Computed values

When H2MnO2 in C2/m is calculated with LAK, the maximum site-projected spin moment is 4.556 μB. In the lab, H2MnO2 (P-3m1) shows an ordered moment of 4.95 μB (for Mn, at a low temperature). We ran DFT-PBE on K₂TaNbO₆ in #123 (under 10 GPa) (remark: doubtful) and found that its electron effective mass is 0.40 m₀.